{"compound": "monoclinic lithium barium zinc arsenide (Li2BaZnAs2)", "space_group": "C2/m, No. 12", "system": "treated as non-magnetic", "method": "DFT (PBE)", "volumetric mass density [g/cc]": 4.64, "cohesion energy [eV atom⁻¹]": 2.81}
{"compound": "tetragonal copper cobalt fluoride (CuCoF6)", "space_group": "I4/m, No. 87", "method": "r2SCAN+U", "maximum atomic magnetic moment μ_max [μ_B]": 3.03, "magnetic polarization J [T]": 0.23}
{"compound": "tetragonal intermetallic SrNi2Zn2", "space_group": "I4/mmm, No. 139", "method": "DFT (r2SCAN)", "computed electronic band gap [eV]": 0.00}
{"compound": "cubic K2LiAlF6", "space_group": "Fm-3m", "method": "r2SCAN+rVV10", "magnetic moment per atom [μB per atom]": 0.00}
{"compound": "orthorhombic calcium cerium scandium oxide (Ca2CeScO5)", "space_group": "Cmcm, No. 63", "method": "r2SCAN+U", "volumetric mass density [g/cc]": 4.67, "decomposition energy ΔE_d (compound minus competing phases) [meV atom⁻¹]": 44}
{"compound": "rhombohedral iron aluminum germanide (Fe4AlGe3)", "space_group": "R3, No. 146", "method": "DFT (r2SCAN)", "maximum atomic magnetic moment μ_max [μ_B]": 2.12, "magnetic polarization J [T]": 0.84, "absolute DOS spin polarization at E_F [%]": 35, "energy advantage of parallel spin alignment over the best alternative arrangement [meV per magnetic atom]": 18}
{"compound": "monoclinic Cu2 O4 P1", "space_group": "C2/c, No. 15", "method": "DFT (r2SCAN)", "current spin polarization along the optimal direction [%]": 0.0, "maximum altermagnetic spin splitting [eV]": 0.00, "mean altermagnetic spin-splitting energy ⟨ΔE⟩ [eV]": 0.000, "energy of the lowest non-altermagnetic order relative to the lowest altermagnetic order [meV per magnetic atom]": -2.9}
{"compound": "CePt5Sb", "space_group": "R-3m", "method": "DFT (r2SCAN)", "maximum atomic magnetic moment μ_max [μ_B]": 0.80, "magnetic polarization J [T]": 0.00, "absolute DOS spin polarization at E_F [%]": 0.0}
{"compound": "triclinic calcium manganese nitride (Ca3Mn4N7)", "space_group": "P1, No. 1", "method": "DFT (r2SCAN)", "maximum atomic magnetic moment μ_max [μ_B]": 3.18, "magnetic polarization J [T]": 0.97}
{"compound": "tetragonal cerium rhenium boride (CeRe4B4)", "space_group": "P42/n, No. 86", "method": "DFT (PBE)", "cell volume per atom [Å3/atom]": 13.1}
{"compound": "orthorhombic RuTe2", "method": "DFT (PBE)", "cell volume per atom [Å3/atom]": 23.4, "experimental value": "volume 22.66 Å³/atom (diffraction)"}
{"compound": "CsNaPdH2", "space_group": "Cmcm", "method": "hybrid DFT (HSE06)", "computed smallest direct band-gap energy E_g,dir [eV]": 0.83}
{"compound": "MoO3", "space_group": "Pm", "method": "r2SCAN+rVV10", "cell volume per atom [Å3/atom]": 13.5, "experimental value": "MoO3 (Pnma): volume 12.68 Å³/atom (293 K, diffraction)"}
{"compound": "tetragonal rubidium manganese arsenide (RbMnAs)", "space_group": "P4/nmm, No. 129", "method": "DFT (r2SCAN)", "computed smallest direct band-gap energy E_g,dir [eV]": 1.16}
{"compound": "Ac2CuTiO6", "space_group": "P21/c", "method": "r2SCAN+U", "heat of formation [eV atom⁻¹]": -3.13}
{"compound": "orthorhombic sodium mercury chloride (NaHgCl3)", "space_group": "Pnma, No. 62", "method": "r2SCAN+rVV10", "volumetric mass density [g/cc]": 4.35, "decomposition energy ΔE_d (compound minus competing phases) [meV atom⁻¹]": 26, "cohesion energy [eV atom⁻¹]": 2.50}